Computed values

Sc2MoB6 in P6/mmm by DFT (r2SCAN) => volume 9 Å³ per atom
Hf2InMo in P4/mmm, at 4 GPa by WC => volume 19 Å³ per atom
InNbZr in I4mm by PET-OMat-S (machine-learned potential) => volume 21 Å³ per atom
Au5InF8 in I-4m2 by hybrid DFT (HSE06) => volume 15 Å³ per atom
Fr2H3Rb in I4/mmm by PET-MAD-S 1.6 (machine-learned potential) => volume 32 Å³ per atom
Ir2MgTa in Fm-3m by rSCAN => volume 16 Å³ per atom
Pb5Se4Te in R-3m, at 8 GPa by DFT (PBEsol) => volume 26 Å³ per atom
GaSe2 in P-1 by rVV10 => volume 26 Å³ per atom
Ba3F3N in P21/m by DFT (r2SCAN) => volume 23 Å³ per atom
Ba4CdMg in P4/mmm by SevenNet-0 (machine-learned potential) => volume 48 Å³ per atom
Cd3Hg3S2Se4 in P3m1 by DFT-LDA => volume 27 Å³ per atom
Ca3Ag in Pm-3m by DFT (PBEsol) => volume 31 Å³ per atom
LiHf2Ti in P4/mmm by hybrid DFT (HSE06) => volume 20 Å³ per atom
B3 beryllium telluride, +1.2% biaxial strain in the (110) plane by DFT (PBEsol) => volume 22 Å³ per atom
RbMgAs3O6 in R3 by DFT-LDA => volume 17 Å³ per atom
B2 PdAl in Pm-3m, -1.2% biaxial strain in the (001) plane by SG4 (remark: doubtful: the k-mesh, or the interpolation on it, may be too coarse) => volume 14 Å³ per atom
CdNa2SnTe4 in I-4 by DFT (r2SCAN) => volume 38 Å³ per atom
AgGaMg2Te4 in I-42m, +3% uniaxial strain along [001] by TM => volume 32 Å³ per atom
BiIn4Sb3 in P-43m, +0.8% uniaxial strain along [001] by optB88-vdW => volume 38 Å³ per atom
CsScSeTe in R3m by r2SCAN+D3(BJ)-ATM+SOC => volume 32 Å³ per atom
AgCl6KSn in P312 by rSCAN => volume 30 Å³ per atom
ZrS in I41md by CHGNet 0.3.0 (machine-learned potential) => volume 18 Å³ per atom [lab value: ZrS (P4/nmm): volume = 19.88 Å³/atom (diffraction)]
Sr2ZnPbTe4 in P2/m by DFT (r2SCAN) => volume 34 Å³ per atom
Cd4SSe2Te in P-4m2 by DFT (r2SCAN) => volume 29 Å³ per atom
Cl2Se2Th in C2/m, +3% biaxial strain in the (001) plane by rVV10 => volume 31 Å³ per atom
HgMg3S4 in Cmmm by PET-OMat-S (machine-learned potential) => volume 19 Å³ per atom
RbTlIn2Cl4 in P2/m, +2.4% biaxial strain in the (010) plane by DFT (PBEsol) => volume 33 Å³ per atom
AlO4ScZn in R3m, -3.6% uniaxial strain along [0001] by DFT-LDA => volume 10 Å³ per atom
AgSe4Sr2Y in P2/m, at 2 GPa by DFT (PBEsol) => volume 25 Å³ per atom
MgCu5 in Cmmm by DFT (r2SCAN) => volume 12 Å³ per atom
I5KNa4 in R-3m by PET-MAD-S 1.6 (machine-learned potential) => volume 35 Å³ per atom
Au3Ge in Pm-3m by PET-OMAD-S (machine-learned potential) => volume 17 Å³ per atom